DFT results

| formula | space group | system | method | atomic volume [Å3/atom] | measured |
|---|---|---|---|---|---|
| Fe2Co3Pd4 | C2/m | - | r2SCAN meta-GGA | 13 | - |
| Ga₃Al₃P₄N₂ | #156 | -1.2% biaxial strain in the (11-20) plane | r2SCAN meta-GGA | 17 | - |
| Sc3GaAl4N8 | Cm | -2% biaxial strain in the (010) plane | MACE-MPA-0+D3(BJ) (machine-learned potential) | 12 | - |
| C₄H₆N₂Te₂Ge | #59 | at 2 GPa | r2SCAN+D3(BJ) | 14 | - |
| CoPtNi₂Si₄ | #6 | +2% uniaxial strain along [100] | DFT (PBEsol) | 13 | - |
| Ba₄TiRuO₈ | #65 | -1.5% uniaxial strain along [010] | HSE06 hybrid DFT | 15 | - |
| AgRuNi₂C | #123 | - | HSE06 hybrid DFT | 12 | - |
| SiF4 | I-43m | - | vdW-DF-cx | 16 | volume = 15.83 Å³/atom (diffraction) |